{"formula": "Hg4LaCd", "sg": "P4/mmm", "case": "on the lattice of Mg4LaCd", "xc": "HSE06", "remark": "without LO-TO splitting", "highest Γ-point phonon frequency [cm-1]": 101}
{"formula": "In2SnBi2", "sg": "C2/m", "xc": "PBEsol", "remark": "without LO-TO splitting", "highest Γ-point phonon frequency [cm-1]": 109}
{"formula": "wurtzite ZnSe", "sg": "P63mc", "case": "+0.5% uniaxial strain along [11-20]", "xc": "PBEsol+U", "remark": "without LO-TO splitting", "highest Γ-point phonon frequency [cm-1]": 214, "measured": "unstrained ZnSe (zinc blende, F-43m): highest zone-centre phonon = 205 cm⁻¹ (powder, 300 K, Raman scattering)"}
{"formula": "hexagonal Y2AgAuTe", "sg": "P-6m2", "xc": "r²SCAN", "remark": "without LO-TO splitting", "highest Γ-point phonon frequency [cm-1]": 196}